First-principles data

Compound & Symmetry & experiment & Method & Result \\
\hline
6H-cadmium diiodide & P3m1, no. 156 & CdI2 (P63mc): smallest direct gap = 3.8 eV (at an unstated temperature, by optical reflectivity, on a single crystal), band gap = 3.47 eV (an indirect gap, at an unstated temperature, from the absorption edge) & HSE06 hybrid DFT & theoretical direct band gap 3.41 eV; theoretical E$_g$ (with SOC) 2.87 eV; theoretical E$_g$^dir (with SOC) 3.16 eV \\
sodium thallium bromide (NaTl$_4$Br$_5$) & Immm, no. 71 & - & r²SCAN+rVV10 & conduction-band density-of-states effective mass 0.67 m_0; effective DOS N$_c$ (T = 300 K) 1.4e+19 per cm³; energy separation between the two lowest conduction bands 0.29 eV; m$_h$ 0.72 m_0; hole DOS mass m$_{dh}$ 1.0 m_0; N$_v$ at room temperature 2.6e+19 per cm³ \\